Calculated properties

## alpha-Al, under 9 GPa pressure
DFT-PBE results
cell volume per atom: 15.0 A^3/atom
experiment: Al (Fm-3m) at ambient pressure: volume 16.60 Å³/atom (diffraction)

## BaV2H2 (space group P-3m1)
DFT-PBEsol results
N(E) within ~0.2 eV of EF: 0.974 states/eV per atom

## AlPt (space group R3̄m)
AM05 results
calculated bandgap: 0.00 eV
experiment: AlPt (cubic chiral B20 (FeSi type), P213): band gap 0 eV (metallic, no gap)

## Al₃Ag (space group P4/mmm)
WC results
N(E) within ~0.2 eV of EF: 0.343 states/eV per atom

## SnGeSi₄ (space group I4̄m2)
TASK results
CBM effective mass: 0.25 mₑ

## Al₂WTi (space group P4/mmm)
PET-MAD-S 1.6 (machine-learned potential) results
cell volume per atom: 15.6 A^3/atom

## KAg3Cl4 (space group Pm-3m)
DFT-PBEsol results
remark: doubtful: the cell and its end members may not have kept one structure
mixing energy relative to AgCl and KCl in the Fm3̄m structure: 67.83 meV atom⁻¹

## Mo₂W (space group I4/mmm)
DFT (r2SCAN) results
bulk resistivity × MFP, basal plane: 7.331 10⁻¹⁶ Ω m²
(ρλ)_c: 6.709 10⁻¹⁶ Ω m²